We ran r²SCAN on a neutral B vacancy in AlBN2 [P3m1] (under -1% of biaxial strain in the (0001) plane, 36-atom cell) (remark: doubtful) and found that its net magnetic moment of the simulation cell (spin only) is 3 μ_B.

We ran rSCAN on Si2GeC [P3m1, no. 156] and found that its calculated Eg is 0.00 eV.

When a freestanding sheet of MgCdCl4 is calculated with PBEsol, the cell length a is 6.417 angstrom, the b lattice parameter is 7.444 angstrom and the separation of the outermost nuclei along the surface normal is 2.848 angstrom.

Experimentally, MoS2 (P63/mmc) has an electron affinity of 4 eV. We ran LDA on a freestanding sheet of rhombohedral MoS2 (2 layers) (remark: doubtful) and found that its electron affinity χ is 4.24 eV.

We ran PET-OMAD-S (machine-learned potential) on a (001) slab of rock-salt TiN [Fm-3m, no. 225] (4.2 Å film) and found that its surface energy is 1.42 J/m².

We ran PBE+D3(BJ) on Al2InGa9Se12 [P31m, no. 157] and found that its calculated Eg is 1.00 eV.

When a (100) slab of Au3CuSn4 [C2/m, no. 12] (10.8 Å film) is calculated with PET-OMAD-S (machine-learned potential), the surface energy is 0.95 J/m².

When neutral V_Se (site 3 of 6) in HgZn5Se6 [Pm, no. 6] (24-atom cell, from the pure elements) is calculated with r²SCAN, the energy of formation is 4.14 eV.

When a (11-20) slab of CuZnSe2 [R3m, no. 160] (7.8 Å film) is calculated with MACE-MPA-0 (machine-learned potential), the surface energy is 0.34 J/m².

We ran PET-MAD-S 1.6 (machine-learned potential) on Bi_W in Ta3WN4 [P-6m2, no. 187] (1 in 4) and found that its substitution energy E_sub is 3.81 eV.

When Ge8S4Te3Se [Cm] is calculated with rev-vdW-DF2, the mean interatomic distance between selenium and its 3 nearest neighbouring atoms is 2.611 angstrom and the mean interatomic distance between tellurium and its 3 nearest neighbouring atoms is 2.781 angstrom.

We ran LDA on Ga3P3H2 [R3m] and found that its E_form is -0.25 eV per atom.

When TiSi [Cmmm, no. 65] is calculated with AM05, the DOS within ~0.2 eV of EF is 0.544 states/eV per atom.

When Zn_Hg in HgSe [P3221, no. 154] (1 in 12) is calculated with MACE-MPA-0 (machine-learned potential), the substitution energy E_sub is -0.73 eV.

We ran PBEsol on a (110)-oriented slab of HgTe (about 12 Å thick, with Se for the outermost Te) and found that its VBM depth below vacuum is 5.08 eV.

When C (graphite, P63/mmc) is measured, the vacancy formation energy is 7 eV (experimental estimate). We ran PBE on neutral V_C in cubic diamond (C) (32-atom cell, from the pure elements) and found that its energy of formation is 6.37 eV.

We ran SCAN on a (100) slab of GaPO4 [I-4, no. 82] (9.9 Å film) (remark: doubtful: it includes the strain energy of another functional's geometry) and found that its surface energy is 1.03 J/m².

As measured, LuS (Fm-3m) has a volume of 18.85 Å³/atom (diffraction). When rock-salt LuS is calculated with PBEsol, the average volume per atom is 18.7 Å^3/atom.

When TaWN2 [P-6] is calculated with PBE (remark: doubtful: the average over energy may be far from the value at the Fermi level itself, and can even change the other way), the DOS within ~0.4 eV of EF is 0.448 states/eV per atom.

When the (11-20) surface of CdZnTe2 [R3m] (8.9 Å film) is calculated with PBE0@PBE, the VBM depth below vacuum is 6.09 eV.

Experimentally, bulk InS (orthorhombic, Pnnm) has a band gap of 1.9 eV. When a freestanding sheet of InS [P63/mmc, no. 194] (2 layers) is calculated with HSE06@PBE, the calculated Eg is 2.10 eV.

When LiNbO3 (R3c) is measured, the formation enthalpy is -1338 kJ/mol. We ran vdW-DF2 on ilmenite-type LiNbO3 [R-3] (remark: doubtful: it includes the strain energy of another functional's geometry) and found that its E_form is -2.86 eV per atom.

In experiments on NaMnO2 (P-1), the ordered moment is 2.92 μB (for Mn, neutron powder diffraction). We ran PBEsol on NaMnO2 [P-1, no. 2] and found that its maximum atom-resolved spin moment is 3.462 μ_B.

When a sheet of beta-InSe [P63/mmc] (3 layers) is calculated with r²SCAN+D3(BJ), the VBM depth below vacuum is 5.79 eV.